crystal; symmetry; system; functional; remark; result; experiment
In3NAs2; #156; (11-20)-oriented surface, film 4.0 angstroms in thickness; PBE; doubtful: it includes the strain energy of another functional's geometry; E_surf 0.22 J m-2; -
HfO2; P42/nmc; (100) surface, 9.0 Å film; LDA; doubtful: it includes the strain energy of another functional's geometry; E_surf 1.86 J m-2; -
SbI3; -; 2D form; PBE; -; highest phonon frequency at q = 0 for the cell used in the calculation 172.2 cm-1; -
Hf4ZrSe10; C2/m; -; LDA; doubtful: it includes the strain energy of another functional's geometry; E_f -1.38 eV atom⁻¹; -
tin sulfide SnS; #62; -; PET-OMat-S (machine-learned potential); -; volume per atom 25.7 Å³ per atom; volume 24.31 Å³/atom (diffraction)
Ti-Mo compound TiMo7; #65; Nb-on-Mo substitution (NbMo) (site 1 of 4), 14.3% Nb doping; r2SCAN; -; near-Fermi-level density of states (DOS, window half-width ≈ 0.4 eV) 0.620 states/eV per atom; -
barium zinc fluoride BaZnF4; #36; (110)-oriented surface, film 4.0 angstroms in thickness; PBEsol; -; VBM depth below vacuum 6.88 eV; -
barium strontium titanium oxide BaSrTi2O6; #160; neutral Ti vacancy (VTi) (site 1 of 2), 30-atom simulation cell; AM05; -; "net μ_spin per cell 3.997 μ_B; maximum local spin moment 0.603 μ_B"; -
LaSO; Cmce; (110) surface, 8.1 Å film; r2SCAN; -; VBM depth below vacuum 3.93 eV; -
titanium vanadium oxide TiVO4; #65; (100)-oriented surface, film 12.9 angstroms in thickness; PBE; -; "near-Fermi-level density of states (DOS, window half-width ≈ 0.2 eV) 0.278 states/eV per atom; spin polarization near the Fermi level 99.55 %; maximum local spin moment 0.946 μ_B"; -
Ca-La compound CaLa5; #12; (010)-oriented surface, film 7.5 angstroms in thickness; PBE; -; E_surf 0.78 J m-2; -
magnesium zinc selenide MgZnSe2; #166; (10-10)-oriented surface, film 5.5 angstroms in thickness; MACE-MPA-0 (machine-learned potential); -; E_surf 0.29 J m-2; -
β-V2O5; #11; -; rev-vdW-DF2; -; volume per atom 11.6 Å³ per atom; V2O5 (Pmmn): volume 12.65 Å³/atom (diffraction)
Ga3Al2AsSb4; #44; (100)-oriented surface, film 6.4 angstroms in thickness; PBEsol; -; E_surf 0.63 J m-2; -
MgCd4ZnSe6; Pm; -; PBE; doubtful: it includes the strain energy of another functional's geometry; E_f -0.71 eV atom⁻¹; -
Hf3ZrS8; P2/m; sheet, 1 layer; rev-vdW-DF2; -; cleavage energy 0.42 J m-2; -
MgCd2Te3; P3m1; -; MACE-MPA-0 (machine-learned potential); -; E_f -0.62 eV atom⁻¹; -
titanium tin platinum selenide TiSnPtSe6; #156; -; PBE; -; near-Fermi-level density of states (DOS, window half-width ≈ 0.4 eV) 0.275 states/eV per atom; -
SiC; #156; -; PBEsol; -; "calculated largest spacing between adjacent energy levels near the Fermi level 1.631 eV; calculated HOMO-LUMO energy gap ΔEHL 1.631 eV"; SiC (4H, P63mc): band gap 3.2 eV (300 K)
Cs2GeCS; #187; -; MACE-MPA-0 (machine-learned potential); without LO-TO splitting; highest phonon wavenumber at q = 0 (without LO–TO splitting) 357 cm-1; -
Pb2SiGeO6; #8; -; LDA; -; E_f -1.77 eV atom⁻¹; -
iron phosphide Fe2P; #129; Mn-on-Fe substitution (MnFe) (13-fold site), 6.25% Mn doping; vdW-DF; -; "near-Fermi-level density of states (DOS, window half-width ≈ 0.4 eV) 0.943 states/eV per atom; spin polarization near the Fermi level -57.08 %; net μ_spin per cell 23.55 μ_B; maximum local spin moment 2.499 μ_B"; -
hafnium zirconium oxide HfZrO4; #7; -; MACE-MPA-0 (machine-learned potential); -; E_f -3.61 eV atom⁻¹; -
HfPt2Se6; C2/m; sheet, 2 layers; HSE06@PBE; -; VBM depth below vacuum 5.57 eV; -
copper aluminum chromium sulfide CuAlCr4S8; #216; neutral S vacancy (VS) (next to 3 Cr and 1 Cu), 28-atom simulation cell; PBE; -; "average outward relaxation of the first-neighbor shell around the defect 0.205 angstrom; greatest distance moved by any host atom 0.519 angstrom"; -
Ge3SiO8; #12; -; PBE; -; "unit-cell edge length a 8.825 angstrom; unit-cell edge length b 5.712 angstrom; cell parameter along the c axis 4.428 angstrom; lattice angle β of the conventional cell 90.22 degrees"; -
InAlSb2; P3m1; neutral Al-on-In antisite (site 1 of 3), 36-atom cell; PBEsol; -; "average outward relaxation of the first-neighbor shell around the defect -0.116 angstrom; greatest distance moved by any host atom 0.135 angstrom"; -
Ti2NbTa2C5; R3m; P substituting for C (site 3 of 5), 20% P; WC; -; near-Fermi-level density of states (DOS, window half-width ≈ 0.4 eV) 0.431 states/eV per atom; -
yttrium scandium nitride YScN2; #123; (110)-oriented surface, film 9.5 angstroms in thickness; WC; -; VBM depth below vacuum 2.95 eV; -
cobalt boride Co3B; #62; (010)-oriented surface, film 9.8 angstroms in thickness; r2SCAN; -; workfunction 4.09 eV; -
tin platinum sulfide SnPtS4; #12; -; MACE-MPA-0 (machine-learned potential); doubtful: it includes the strain energy of another functional's geometry; E_f -0.36 eV atom⁻¹; -
orthorhombic BaF2; Pnma; (010) surface, 8.2 Å film; HSE06@PBE; -; E_vac − E_CBM 0.86 eV; -